Calculated properties

- AsCrNi [P-62m, no. 189]: DFT (r2SCAN) saturation magnetization 0.91 T, Fermi-level spin polarization -17 % [measured: saturation moment per atom 0.3713 μB (powder, 4.2 K, SQUID magnetometry)]
- CoMoSi [Pnma, no. 62]: DFT (r2SCAN) saturation magnetization 0.28 T, Fermi-level spin polarization 34 %
- Cr2MnO6Zn [R3, no. 146]: r2SCAN+U saturation magnetization 1.07 T
- GeIr2Ni8 [C2/m, no. 12]: DFT (r2SCAN) saturation magnetization 0.43 T, Fermi-level spin polarization -52 %